{"formula": "NbWCN", "sg": "P3m1", "xc": "GGA-PBE", "formation energy [eV per atom]": -0.40}
{"formula": "FeTi₂P₂Cl₂", "sg": "Cm", "xc": "GGA-PBEsol", "remark": "doubtful", "lattice constant a [Å]": 12.73, "lattice constant b [Å]": 3.270, "lattice constant c [Å]": 5.772, "density [g/cm³]": 3.967, "mean distance to the nearest neighbour [Å]": 2.273, "β of the conventional cell [°]": 97.75}
{"formula": "rutile MgF2", "sg": "P42/mnm", "case": "-2.4% biaxial strain in the (001) plane", "xc": "r2SCAN+D3(BJ)", "lowest optical phonon at the zone centre (negative if imaginary) [cm⁻¹]": 49.00, "mean electronic relative permittivity": 1.965, "long-wavelength refractive index (mean over directions)": 1.402, "birefringence (extraordinary less ordinary index)": 0.018, "experiment": "unstrained MgF2 (P42/mnm): refractive index 1.378 (at 1000 nm, Kodak Irtran 1), size of the birefringence 0.012 (single crystal, at 589.3 nm); unstrained MgF2 (rutile, P42/mnm): electronic permittivity 1.91"}
{"formula": "rutile ZnF₂", "case": "+1.6% uniaxial strain along [100]", "xc": "GGA-PBEsol", "static dielectric constant": 7.8}
{"formula": "WSe₂", "case": "two-dimensional crystal", "xc": "PBE+SOC", "electron affinity [eV]": 3.52}
{"formula": "Si₃As₄", "sg": "P6₃/m", "xc": "PET-OMAD-S (machine-learned potential)", "formation energy [eV per atom]": 0.21}
{"formula": "TiWO₅", "sg": "I4mm", "xc": "LDA", "remark": "doubtful", "electron effective mass [electron masses]": 0.35}
{"formula": "W3MoC4", "sg": "Imm2", "xc": "MACE-MPA-0 (machine-learned potential)", "volume [Å³ per atom]": 10.3}
{"formula": "fluorite-type CoSi₂", "sg": "Fm3̄m", "case": "-1.6% biaxial strain in the (001) plane", "xc": "PET-MAD-S 1.6 (machine-learned potential)", "volume [Å³ per atom]": 12.3, "experiment": "unstrained CoSi2 (Fm-3m): volume 12.87 Å³/atom (diffraction)"}
{"formula": "Cd2ZnSSe2", "sg": "Cm", "xc": "MACE-MPA-0 (machine-learned potential)", "formation energy [eV per atom]": -0.67}
{"formula": "LiZnPSe₄", "sg": "I4̄", "xc": "GGA-PBEsol", "elastic Debye temperature [K]": 192.2}
{"formula": "Al₄Sb₃As", "sg": "Amm2", "xc": "PBE+D2", "remark": "doubtful: it includes the strain energy of another functional's geometry", "formation energy [eV per atom]": -0.17}
{"formula": "Cd₅Hg₃S₇Se", "sg": "R3m", "case": "+3% uniaxial strain along [0001]", "xc": "GGA-PBE", "volume [Å³ per atom]": 27.2}
{"formula": "AlBN2", "sg": "P3m1", "case": "-2.4% biaxial strain in the (0001) plane", "xc": "GGA-PBEsol", "remark": "without LO-TO splitting", "highest zone-center phonon [cm⁻¹]": 1027}
{"formula": "Sr₅Mn₂InO₁₀", "sg": "I4/mmm", "xc": "r²SCAN", "largest spin moment on one atom [μB]": 3.290}
{"formula": "MnCo₃", "sg": "P4/mmm", "case": "-2% biaxial strain in the (001) plane", "xc": "revPBE", "volume [Å³ per atom]": 11.8}
{"formula": "LiBiI₄", "sg": "Imma", "case": "-0.5% biaxial strain in the (001) plane", "xc": "r²SCAN", "longest distance from Bi to its first shell of neighbours [Å]": 3.118, "strain normal to the (001) plane [%]": 0.463}
{"formula": "SiGe", "sg": "Pmna", "case": "-1% biaxial strain in the (001) plane", "xc": "GGA-PBEsol", "volume [Å³ per atom]": 21.2}
{"formula": "Ir", "xc": "vdW-DF2", "bulk modulus [GPa]": 245, "experiment": "bulk modulus 341 GPa (fcc, powder, 300 K, XRD in diamond-anvil cell)"}
{"formula": "Al2PAs", "sg": "P-4m2", "case": "+1% uniaxial strain along [110]", "xc": "GGA-PBEsol", "volume [Å³ per atom]": 21.7}
{"formula": "PtTl₄", "sg": "Im3̄m", "xc": "revTPSS", "remark": "doubtful: it includes the strain energy of another functional's geometry", "formation energy [eV per atom]": 0.20}
{"formula": "Ir2Ag2AlAs", "sg": "P4mm", "xc": "GGA-PBEsol", "lattice constant a [Å]": 4.009, "lattice constant c [Å]": 6.189, "density [g/cm³]": 11.72, "mean distance to the nearest neighbour [Å]": 2.494}
{"formula": "CuAu-type GaInP₂", "xc": "GGA-PBE", "volume [Å³ per atom]": 23.5}
{"formula": "MnZnSe₂", "sg": "P6̄m2", "xc": "GGA-PBEsol", "volume [Å³ per atom]": 22.6}
{"formula": "Cu₆GaSn", "sg": "Pmm2", "case": "-0.8% biaxial strain in the (001) plane", "xc": "GGA-PBEsol", "remark": "doubtful: the k-mesh, or the interpolation on it, may be too coarse", "density of states within about 0.2 eV of the Fermi level [states/eV per atom]": 0.275}
{"formula": "TaV₃O₈", "sg": "Cmmm", "xc": "GGA-PBEsol", "largest spin moment on one atom [μB]": 1.356}
{"formula": "Ta₃VO₁₀", "sg": "Pm", "case": "at 15 GPa", "xc": "r²SCAN", "longest distance from V to its first shell of neighbours [Å]": 1.716, "change in volume [%]": -6.237}
{"formula": "L12 Fe3Ga", "sg": "Pm-3m", "case": "+1.5% biaxial strain in the (001) plane, other dimensions held", "xc": "GGA-PBE", "calculated band gap [eV]": 0.00}
{"formula": "NbWS₄", "sg": "P6̄m2", "xc": "LDA", "density of states within about 0.2 eV of the Fermi level [states/eV per atom]": 0.413}
{"formula": "CsSrVO₄", "sg": "P2₁2₁2₁", "xc": "PBE+U", "volume [Å³ per atom]": 19.0}
{"formula": "HfW3Mo2N6", "sg": "P-3m1", "case": "at 4 GPa", "xc": "LDA", "calculated band gap [eV]": 0.00}
{"formula": "Ag", "xc": "GFN1-xTB (tight binding)", "volume [Å³ per atom]": 18.9, "experiment": "volume 16.87 Å³/atom (diffraction)"}